Calculated properties

Within r²SCAN+U, Ti₃F₁₁ (titanium fluoride) (C2, monoclinic) is found to have a mean atomic volume of 18.2 Å^3/atom.
Within r²SCAN, TaRuSi (tantalum ruthenium silicide) (Ima2, orthorhombic) is found to have a theoretical density of 11.82 g/cc, a cohesion energy of 6.99 eV per atom and a density of states at the Fermi energy of 0.585 per eV per atom.
Within r²SCAN, LiBH₄ (P2₁, monoclinic) is found to have a mean atomic volume of 8.4 Å^3/atom.
intermetallic SmAg₄In (P6₃mc, hexagonal) was studied in r²SCAN, where its E_form equals -0.26 eV per atom.
SrOs₂As₂ (strontium osmium arsenide) (I4/mmm, tetragonal) was studied in r²SCAN, where its net magnetic moment μ equals 0.00 μ_B/atom.
In the lab, Cu3VS4 (P-43m) shows a volume of 19.59 Å³/atom (diffraction). sulvanite Cu3VS4 (P-43m) was studied in the RPA on the volume (on PBEsol's orbitals), where its RPA equilibrium volume equals 19.42 Å^3/atom.
Within r²SCAN, AgPt₃O₆ (silver platinum oxide) (Cmmm, orthorhombic) is found to have a theoretical density of 11.21 g/cc, a cohesion energy of 4.28 eV per atom and a density of states at the Fermi energy of 0.238 per eV per atom.
Within r²SCAN, Y2Co2Ga (Immm) (no spin) is found to have a theoretical density of 6.70 g/cc, a cohesion energy of 4.37 eV per atom and a density of states at the Fermi energy of 0.90 per eV per atom.
Within GW (G0W0 from r²SCAN), NaPS₃ (P2₁, monoclinic) is found to have a calculated band gap E_g of 4.63 eV.
TaV₃Ru₂B₄ (tantalum vanadium ruthenium boride) (Amm2, orthorhombic) (non-spin-polarized) was studied in r²SCAN, where its mean atomic volume equals 10.4 Å^3/atom.
Within HSE, CaAl2O4 (Cmcm) is found to have a calculated band gap E_g of 6.27 eV.
Within r²SCAN, intermetallic Y₂Fe₉Al₈ (R3̄m, rhombohedral) is found to have a net magnetic moment μ of 0.95 μ_B/atom.
K₂Na₃TlO₄ (potassium sodium thallium oxide) (Ibam, orthorhombic) was studied in r²SCAN, where its theoretical density equals 3.49 g/cc and its cohesion energy equals 3.04 eV per atom.
Within GGA-PBE, NaBeWN₃ (sodium beryllium tungsten nitride) (Cmcm, orthorhombic) is found to have a calculated band gap E_g of 0.00 eV.
Within r²SCAN, CsAg₂F₇ (cesium silver fluoride) (C2/c, monoclinic) is found to have a mean atomic volume of 17.7 Å^3/atom.
Within GGA-PBE, intermetallic ScNiBe₂ (C2/m, monoclinic) is found to have a mean atomic volume of 12.0 Å^3/atom.
Within HSE, NbBr2Cl2 (Cm) is found to have a calculated band gap E_g of 1.90 eV.
Within r²SCAN+U, PbMn₁₅O₁₆ (lead manganese oxide) (I4̄2m, tetragonal) is found to have a maximum local moment m_max of 4.00 Bohr magnetons, a saturation magnetization of 0.13 T and a lowest energy among non-FM spin configurations, referenced to FM of -163 meV per magnetic atom.
Experiment gives CuMnO2 (C2/m) an ordered moment of 3.03 μB (for Mn, roughly, at 4 K, by neutron diffraction, on a powder). crednerite CuMnO₂ was studied in r²SCAN, where its maximum local moment m_max equals 3.26 Bohr magnetons, its saturation magnetization equals 0.00 T and its lowest energy among non-FM spin configurations, referenced to FM equals -49 meV per magnetic atom.
Hg₂Ti₄N₃ (mercury titanium nitride) (P3̄m1, trigonal) was studied in a learned potential, on a structure that the potential relaxed and DFT didn't, where its V_MLIP (MLIP-relaxed geometry, not DFT-relaxed) equals 12.53 Å^3/atom, its ΔE_f with both energy and relaxation from an ML potential instead of DFT equals -1.280 eV per atom and its ML-potential decomposition energy (negative if stable, structure relaxed by the potential and not by DFT) equals 11 meV atom⁻¹.
Within r²SCAN, V₅Ge₂Si (I4/mcm, tetragonal) is found to have an E_form of -0.51 eV per atom.
Within r²SCAN, intermetallic ThPd₂Ga (Pnma, orthorhombic) is found to have a theoretical density of 10.96 g/cc, a decomposition energy ΔE_d (compound minus competing phases) of -2 meV atom⁻¹, a cohesion energy of 5.12 eV per atom and a density of states at the Fermi energy of 0.42 per eV per atom.
Within r²SCAN, KCr₃O₂N₂ (R3̄m, rhombohedral) is found to have a theoretical density of 5.09 g/cc, a decomposition energy ΔE_d (compound minus competing phases) of 16 meV atom⁻¹ and a cohesion energy of 4.81 eV per atom.
KH₂F₃ (P3₁21, trigonal) was studied in r²SCAN+rVV10, where its mean atomic volume equals 14.3 Å^3/atom.